Task: estimate the DFT-r2SCAN result for hexagonal Hf4NS(10-12) surface (P63/mmc, No. 194).
Answer: work function 3.90 eV

Q: What does DFT-r2SCAN give for orthorhombic Zr5Ni2(010) surface (Cmmm, No. 65) (without spin polarization)?
A: The specific surface energy is 1.58 J/m².

Q: What does DFT-r2SCAN give for tetragonal DyRuSi (P4/nmm, No. 129)?
A: The density is 8.49 g cm⁻³, the energy relative to competing phases is -25 meV per atom and the DOS(EF) is 0.58 per eV per atom.

Q: What does DFT-r2SCAN give for monoclinic Ba2Pd2Pb (C2/c, No. 15)?
A: The V/N is 28.8 Å3/atom.

Task: estimate the r2SCAN+rVV10 result for the (40-3) surface of Ca3La8N9H2 (C2/m).
Answer: work function 2.08 eV

Task: estimate the DFT-r2SCAN result for MgMo2O7 (P21/c).
Answer: formation energy per atom -2.32 eV atom⁻¹

Q: What does DD-r2SCANH with spin-orbit coupling give for K2ZnH4 (P21/m)?
A: The computed electronic band gap is 6.90 eV.

Task: estimate the r2SCAN+rVV10 result for orthorhombic AlSbO4 (P21212, No. 18).
Answer: energy relative to competing phases 30 meV per atom

As measured, PtPb (P63/mmc) has a volume of 21.49 Å³/atom (diffraction).
Q: What does DFT-PBE give for hexagonal PtPb (P63/mmc, No. 194)?
A: The V/N is 23.1 Å3/atom.

Q: What does DFT-r2SCAN give for cubic ZrPtZn2(311) surface (Fm-3m, No. 225)?
A: The work function is 4.13 eV.

Task: estimate the the Bethe-Salpeter equation (on r2SCAN's bands) result for orthorhombic NbOCl2F (Cmc21, No. 36) (gap: G0W0).
Answer: BSE binding energy of the lowest singlet exciton 0.665 eV, energy of the first non-dark singlet exciton relative to the lowest singlet 0.000 meV and singlet–triplet energy gap ΔEST 182.6 meV

Task: estimate the DFT-HSE06 result for monoclinic K2NaInBr6 (P21/c, No. 14).
Answer: computed smallest direct gap 3.82 eV

As measured, Sr2Pt2Cd (Immm) has a volume of 24.86 Å³/atom (293 K, diffraction).
Q: What does DFT-r2SCAN give for Sr2Pt2Cd (Immm)?
A: The V/N is 24.9 Å3/atom.

Task: estimate the r2SCAN+rVV10 result for orthorhombic Ba4Ge4H (Pmm2, No. 25).
Answer: formation energy per atom -0.70 eV atom⁻¹

Q: What does r2SCAN+rVV10 give for trigonal BaGaPbH (P3m1, No. 156)?
A: The computed electronic band gap is 0.00 eV.

Q: What does r2SCAN+rVV10 give for monoclinic SrPb2O2Cl2(001) surface (C2/m, No. 12)?
A: The semilocal EA is 3.33 eV and the VBM depth below vacuum (semi-local functional) is 6.03 eV.